- AuSc2 in No. 62: DFT (PBEsol) net spin moment 0.00 μ_B/atom
- Sr3P2 in P-3m1: DFT (r2SCAN) average volume per atom 31.6 A^3/atom
- SrZnF4 in I41/a: DFT (r2SCAN) average volume per atom 14.4 A^3/atom [expt.: volume = 14.42 Å³/atom (diffraction)]
- HfGeTe4 in No. 31, gap: own, wavelength: 589, thickness: 500: r2SCAN with independent particles and r2SCAN's gap, at long wavelengths index of refraction n(λ → ∞) at the independent-particle level 3.46, IPA birefringence Δn(0) in the static limit 0.597